InGaN<sub>2</sub> in P3m1, No. 156, biaxial ε<sub>∥</sub> = -2%, (0001) plane; GGA-PBEsol; shear sound speed (polycrystalline): 3.252 km s⁻¹; Θ<sub>D</sub> (elastic): 461.3 K
Hg<sub>4</sub>Se<sub>3</sub>S in P-43m, No. 215; GGA-PBEsol; shear sound speed (polycrystalline): 1.343 km s⁻¹; Θ<sub>D</sub> (elastic): 148.4 K
GaAlN<sub>2</sub> in P3m1, No. 156; GGA-PBEsol; shear sound speed (polycrystalline): 4.868 km s⁻¹; Θ<sub>D</sub> (elastic): 725.5 K
LaPd<sub>2</sub>Pb in P4/mmm, No. 123; GGA-PBEsol; shear sound speed (polycrystalline): 1.364 km s⁻¹; Θ<sub>D</sub> (elastic): 165.4 K
GaAl<sub>2</sub>As<sub>2</sub>Sb in I-4m2, No. 119; DFT-LDA; shear sound speed (polycrystalline): 2.876 km s⁻¹; Θ<sub>D</sub> (elastic): 329.0 K
MgZnO<sub>2</sub> in R-3m, No. 166, biaxial ε<sub>∥</sub> = +1.5%, (0001) plane; GGA-PBEsol; shear sound speed (polycrystalline): 3.868 km s⁻¹; Θ<sub>D</sub> (elastic): 601.7 K
Na2In2Se3S in Cm; GGA-PBEsol; shear sound speed (polycrystalline): 2.313 km s⁻¹; Θ<sub>D</sub> (elastic): 268.8 K
Ge<sub>2</sub>SiC in P-4m2, No. 115, biaxial ε<sub>∥</sub> = +3%, (001) plane; GGA-PBEsol; shear sound speed (polycrystalline): 3.953 km s⁻¹; Θ<sub>D</sub> (elastic): 506.1 K
ScAl<sub>2</sub>In in P4/mmm, No. 123; PET-OMAD-S (machine-learned potential); shear sound speed (polycrystalline): 3.140 km s⁻¹; Θ<sub>D</sub> (elastic): 392.0 K
B<sub>2</sub>NP in P-4m2, No. 115; DFT-LDA; shear sound speed (polycrystalline): 8.243 km s⁻¹; Θ<sub>D</sub> (elastic): 1324 K
Zr<sub>3</sub>ScRu<sub>4</sub> in Im-3m, No. 229; PET-OMAD-S (machine-learned potential); shear sound speed (polycrystalline): 2.970 km s⁻¹; Θ<sub>D</sub> (elastic): 387.5 K
gamma-TiAl in P4/mmm, No. 123; GGA-PBEsol; shear sound speed (polycrystalline): 4.303 km s⁻¹; Θ<sub>D</sub> (elastic): 567.1 K
Sc4SbP3 in Pm-3m; GGA-PBEsol; shear sound speed (polycrystalline): 3.723 km s⁻¹; Θ<sub>D</sub> (elastic): 455.1 K
B<sub>4</sub>PAsSb<sub>2</sub> in I-42m, No. 121; GGA-PBEsol; shear sound speed (polycrystalline): 4.443 km s⁻¹; Θ<sub>D</sub> (elastic): 589.1 K
zinc-blende ZnSe in F-43m, +1% uniaxial strain along [111]; GGA-PBEsol; shear sound speed (polycrystalline): 2.317 km s⁻¹; Θ<sub>D</sub> (elastic): 273.5 K [experiment: unstrained ZnSe (F-43m): transverse speed of sound = 2.46 km/s, Debye temperature = 273 K (from elastic constants, from measured elastic constants)]
Cu<sub>3</sub>Sc<sub>2</sub>GaO<sub>6</sub> in C2/m, No. 12; PET-OMAD-S (machine-learned potential); shear sound speed (polycrystalline): 3.103 km s⁻¹; Θ<sub>D</sub> (elastic): 453.5 K
Ga<sub>3</sub>AlP<sub>4</sub> in R3m, No. 160; GGA-PBEsol; shear sound speed (polycrystalline): 3.722 km s⁻¹; Θ<sub>D</sub> (elastic): 451.9 K
InCl in Cmcm, No. 63; GGA-PBEsol; shear sound speed (polycrystalline): 1.362 km s⁻¹; Θ<sub>D</sub> (elastic): 150.6 K
BGa<sub>2</sub>AlN<sub>4</sub> in P-42m, No. 111; GGA-PBEsol; shear sound speed (polycrystalline): 5.275 km s⁻¹; Θ<sub>D</sub> (elastic): 820.4 K
Zn<sub>2</sub>TeSe in P-4m2, No. 115; PET-OMAD-S (machine-learned potential); shear sound speed (polycrystalline): 2.136 km s⁻¹; Θ<sub>D</sub> (elastic): 242.5 K
Zn<sub>4</sub>Se<sub>3</sub>S in P-43m, No. 215; GGA-PBEsol; shear sound speed (polycrystalline): 2.409 km s⁻¹; Θ<sub>D</sub> (elastic): 288.2 K
MgZnSe<sub>2</sub> in R-3m, No. 166, uniaxial strain ∥ [0001]: -3.6%; GGA-PBEsol; shear sound speed (polycrystalline): 2.522 km s⁻¹; Θ<sub>D</sub> (elastic): 315.0 K
LiLa<sub>3</sub> in Pm-3m, No. 221; GGA-PBEsol; shear sound speed (polycrystalline): 1.351 km s⁻¹; Θ<sub>D</sub> (elastic): 143.4 K
Rb<sub>4</sub>IF<sub>3</sub> in Pm-3m, No. 221; DFT-LDA; shear sound speed (polycrystalline): 1.673 km s⁻¹; Θ<sub>D</sub> (elastic): 178.6 K
CuAu-ordered AlGaAs<sub>2</sub>; PET-OMAD-S (machine-learned potential); shear sound speed (polycrystalline): 2.865 km s⁻¹; Θ<sub>D</sub> (elastic): 334.2 K
CdHgTe<sub>2</sub> in P-4m2, No. 115; PET-OMAD-S (machine-learned potential); shear sound speed (polycrystalline): 1.277 km s⁻¹; Θ<sub>D</sub> (elastic): 131.7 K
Ba<sub>2</sub>NH in R-3m, No. 166, biaxial ε<sub>∥</sub> = +1%, (0001) plane; GGA-PBEsol; shear sound speed (polycrystalline): 2.029 km s⁻¹; Θ<sub>D</sub> (elastic): 234.1 K
NiAs-type MgSe in P63/mmc; GGA-PBEsol; shear sound speed (polycrystalline): 2.889 km s⁻¹; Θ<sub>D</sub> (elastic): 350.8 K
TiNbC<sub>2</sub> in P4/mmm, No. 123; PET-OMAD-S (machine-learned potential); shear sound speed (polycrystalline): 4.945 km s⁻¹; Θ<sub>D</sub> (elastic): 746.0 K
ScInN<sub>2</sub> in P-4m2, No. 115, biaxial ε<sub>∥</sub> = -1%, (001) plane; GGA-PBEsol; shear sound speed (polycrystalline): 2.840 km s⁻¹; Θ<sub>D</sub> (elastic): 389.2 K
CrMo in Pm-3m, No. 221; PET-OMAD-S (machine-learned potential); shear sound speed (polycrystalline): 3.129 km s⁻¹; Θ<sub>D</sub> (elastic): 441.7 K
LiLa in P4/mmm, No. 123; GGA-PBEsol; shear sound speed (polycrystalline): 1.637 km s⁻¹; Θ<sub>D</sub> (elastic): 179.8 K